Calculated properties

PBEsol run on zinc blende GaP [No. 216], neutral interstitial Ga (Ga_i), Ga-rich limit, 32-atom supercell finished: E_form = 3.70 eV
PBEsol run on MoB4(1 1 0) surface [No. 71], 7.6 Å slab finished: mean distance to the closest neighbouring atom = 1.823 Å, slab thickness between the outermost nuclei = 5.622 Å, minimum distance between any two atoms = 1.677 Å
PBE0@PBE run on CdI2-type SnSe2, ultrathin sheet, 5L finished: calculated band-gap energy = 1.79 eV [experiment: bulk SnSe2 (CdI2 type (C6), P-3m1): band gap = 1.0 eV (indirect)]
PBE run on Ga3Al3As5Sb [P3m1] finished: calculated occupied-unoccupied gap = 0.000 eV
PET-OMat-S (machine-learned potential) run on wurtzite ZnSe [P63mc] finished: atomic volume = 23.6 Å³/atom [experiment: volume = 22.39 Å³/atom (diffraction)]
r2SCAN+rVV10 run on ScGe2SbS5 [No. 156], ultrathin sheet, 1 ML finished: calculated band-gap energy = 0.93 eV
PBE+D2 run on Sc2Te3 [R-3m], sheet, 1 layer finished: E_vac − E_CBM = 4.76 eV
PBE run on Ti4S2Te5Se, ultrathin sheet (remark: doubtful) finished: vacuum work function = 4.56 eV